DFT results

With BLYP, we obtain for La2Co2I (P-6m2) a density of states within about 0.2 eV of the Fermi level of 0.720 states/eV per atom.
Calculations on rutile MoO2 (-1% uniaxial strain along [110]) with MACE-MPA-0 (machine-learned potential) yield a volume of 12.1 Å³/atom. As measured, unstrained MoO2 (P42/mnm) has a volume of 11.02 Å³/atom (diffraction).